Computed values

compound; symmetry; system; method; remark; result; experiment
HfSnO4; P4/mmm; -; HSE06@PBE; -; calculated electronic band gap 2.37 eV; -
ordered NiGe0.25Si0.75; R3; biaxial ε_∥ = -1%, (11-20) plane; RPBE; -; calculated electronic band gap 0.00 eV; -
Al2GaP3; Imm2; -; GGA-PBE; -; calculated minimum vertical band gap 2.025 eV; -
ordered Mg0.5Zn0.5O; P3m1; ordered, space group P3m1, 50% unlike pairs; PBE+D3(BJ); -; energy difference ΔE with respect to the P3m1 arrangement having 25% dissimilar-atom pairs -3.966 meV/atom; -
3C-Ag; -; -; GFN1-xTB (tight binding); -; average volume per atom 18.9 A^3/atom; volume 16.87 Å³/atom (diffraction)
Ag2TaNbO6; R3; -; SevenNet-l3i5 (machine-learned potential); -; incompressibility 128 GPa; -
ordered W0.5Mo0.5N; P3m1; ordered, space group P3m1, 6% unlike pairs; GGA-PBEsol; -; ΔE_f -0.52 eV per atom; -
cubic HfO2; -; -; MS2; -; ΔE_f -3.65 eV per atom; HfO2 (phase not stated): formation enthalpy -266 kcal/mol, or -3.84 eV/atom (298 K)
CuAu-ordered GaP0.5As0.5; P-4m2; -; GGA-PBE; doubtful: it includes the strain energy of another functional's geometry; total-energy difference E − E(ordered R3m) -2.111 meV/atom; -
CsKSn2Cl6; P4/mmm; -; GGA-PBEsol; -; "mass density 3.120 g/cm^3; average nearest-neighbor distance 2.963 Å; lattice parameter a 5.488 Å; length of lattice vector c 10.99 Å; mean K-site bond distance (CN = 12) 3.844 Å"; -
Zn7S4Se3; R3m; biaxial ε_∥ = +0.75%, (0001) plane; Stillinger-Weber (force field); -; average volume per atom 21.3 A^3/atom; -
Sc4IrCuAl2; R-3m; biaxial ε_∥ = +0.5%, (0001) plane; GGA-PBE; -; average volume per atom 18.4 A^3/atom; -
monoclinic InSe; -; -; r2SCAN+D3(BJ); without LO-TO splitting; highest phonon wavenumber at q = 0 (without LO–TO splitting) 222 1/cm; InSe (γ (3R), R3m): highest zone-centre phonon 225 cm⁻¹ (single crystal, A1 nonpolar mode, Raman scattering)
B2 NiAl; Pm-3m; under uniaxial strain of -1% in the [110] direction; GGA-PBE; -; average volume per atom 12.1 A^3/atom; unstrained NiAl (Pm-3m): volume 11.96 Å³/atom (diffraction)
antiperovskite Fe3NiN; -; pressurized to 4.5 GPa; MACE-MPA-0 (machine-learned potential); -; average volume per atom 10.3 A^3/atom; -
In2GaSb3; Imm2; -; DFT-LDA; -; incompressibility 49 GPa; -